DFT results

SOGGA gives VTiB₆ (Cm) an energy of formation of -0.59 eV per atom.
HSE predicts that Al₅Ga₂Sb₇ (R3m) ((0001) biaxial strain, ε = +1%) has a calculated band gap of 1.07 eV.
PET-OMat-S (machine-learned potential) gives CrMoP8 (C2) a shear modulus (Hill average) of 81.05 GPa, a Young's modulus (Hill average) of 199.1 GPa, a Poisson's ratio (Hill average) of 0.228, a longitudinal speed of sound in a polycrystal of 7.402 km/s, a transverse speed of sound in a polycrystal of 4.393 km/s and an elastic Debye temperature of 579.1 K.
PBEsol+DMFT gives Ni₂CrAlC (P4/mmm) a calculated band gap of 0.00 eV.
GGA-PBEsol predicts that GaFeMnV (P4₂/mmc) has a net moment of 0.23 μB per atom. When GaFeMnV (alloy, disordered L2_1-type Heusler, Fe/Mn mixed 50:50, Fm-3m) is measured, the saturation moment per atom is 0.23 μB (5 K, isothermal magnetization).
HSE gives Co2NiPtAl4 (Pmm2) (remark: doubtful) a shear modulus (Hill average) of 91.79 GPa, a Young's modulus (Hill average) of 232.5 GPa, a Poisson's ratio (Hill average) of 0.267, a longitudinal speed of sound in a polycrystal of 6.019 km/s, a transverse speed of sound in a polycrystal of 3.396 km/s and an elastic Debye temperature of 484.5 K.
OFR2 gives Pt₁₁Ti₅ (P4mm) (in the unit cell of Ti₅Al₁₁) a density of states within about 0.4 eV of the Fermi level of 0.646 states/eV per atom.
SevenNet-0 (machine-learned potential) gives NbBiCa₂O₆ (C2/m) (-2% uniaxial deformation along [010]) a volume of 14.2 Å³ per atom.
HSE predicts that Cs₆OTe₂ (P3̄m1) (at 0.5 GPa) has a calculated smallest direct gap of 2.744 eV and a median energy of the optical transitions of 5.987 eV.
HSE predicts that Ti₃C₂Si (P6₃/mmc) (at 3 GPa) has a volume of 11.6 Å³ per atom. In experiments on Ti3C2Si (P63/mmc) at ambient pressure, the volume is 12.06 Å³/atom (diffraction).
DFT-LDA gives Mg₂SiSe₄ (Fd3̄m) a lowest optical phonon at the zone centre (negative if imaginary) of 56.41 cm⁻¹.
B3LYP predicts that Au₂SnF₈ (P1̄) has a calculated band gap of 3.31 eV.
DFT-LDA gives AuCuSc₃ (P2/m) (remark: doubtful: it includes the strain energy of another functional's geometry) an energy of formation of -0.32 eV per atom.
HSE gives SnWS₄ (Cm) a density of states within about 0.2 eV of the Fermi level of 0.207 states/eV per atom.
PBEsol+D3(BJ) gives SnCdO₃ (R3̄c) ((0001) biaxial strain, ε = -2%) a calculated smallest direct gap of 0.927 eV. Measurements on unstrained SnCdO3 (Pnma) find a band gap of 3.0 eV (powder).
HSE predicts that ordered Mg₀.₂₅Cd₀.₂₅Zn₀.₂₅Hg₀.₂₅Te (Pmm2) has a calculated smallest direct gap of 1.552 eV.
HSE03 gives PdVSi (Pnma) (remark: doubtful) a volume of 14.4 Å³ per atom.
r²SCAN+rVV10 gives PdTlF₃ (Pm3̄m) a volume of 15.3 Å³ per atom.
GGA-PBEsol predicts that YGa₂ScN₄ (Pmm2) has a refractive index at 193 nm of 1.959, an extinction coefficient at 193 nm of 1.967 and a long-wavelength refractive index (mean over directions) of 2.624.
PBEsol+DMFT predicts that AgMn₂Ta₃ (P4/mmm) has a largest lasting moment of a d shell in the paramagnet of 0.127 μB, a largest instantaneous moment of a d shell of 1.760 μB and a mass enhancement of the quasiparticles of 1.075.
MACE-MPA-0 (machine-learned potential) predicts that AlMo₂Co₃ (P4/mmm) has a lowest optical phonon at the zone centre (negative if imaginary) of 105.8 cm⁻¹.
PET-OMat-S (machine-learned potential) predicts that Sn₂Al₂AgLiSe₈ (Imm2) (+0.5% uniaxial deformation along [001]) has a volume of 24.4 Å³ per atom.
GGA-PBEsol predicts that Bi2VAsO8 (I-4) (on the lattice of Y2VAsO8) has a median energy of the optical transitions of 5.987 eV.
r²SCAN+D4 gives C₁₂Cl₈N₄S₂ (C2/m) a volume of 16.8 Å³ per atom.
r²SCAN+rVV10 predicts that a sheet of ZrSnSe4 has a density of states within about 0.2 eV of the Fermi level of 0.131 states/eV per atom.
HSE predicts that Bi2GaS4I (C2/m) has a calculated band gap of 2.12 eV.
r²SCAN predicts that Sn₅Mg₃ (Pmmm) has a density of 5.662 g/cm³, a mean distance to the nearest neighbour of 3.137 Å, a lattice constant a of 4.333 Å, a lattice constant b of 4.535 Å, a lattice constant c of 9.946 Å and a mean distance from the Mg site to its 12 nearest neighbours of 3.254 Å.
GGA-PBEsol predicts that InPtZrLi (P4/nmm) has a density of states within about 0.2 eV of the Fermi level of 0.176 states/eV per atom, a shear modulus (Hill average) of 42.80 GPa, a Young's modulus (Hill average) of 112.5 GPa, an elastic constant C11 of 179.3 GPa, an elastic constant C12 of 60.55 GPa and an elastic constant C13 of 66.50 GPa.
MACE-MPA-0 (machine-learned potential) gives Ag₃Ca₂BaO₆ (C2/m) a lowest optical phonon at the zone centre (negative if imaginary) of -38.65 cm⁻¹.
SevenNet-0 (machine-learned potential) gives Ir5Ni7 (P3m1) a lowest optical phonon at the zone centre (negative if imaginary) of 23.84 cm⁻¹.
r²SCAN predicts that In6AlP5Sb2 (R3m) (+2.4% biaxial strain in the (0001) plane) has a volume of 28.4 Å³ per atom.
evGW0@r²SCAN gives MoLaN₃ (Ama2) (in the unit cell of YMoN₃) a calculated band gap of 2.12 eV.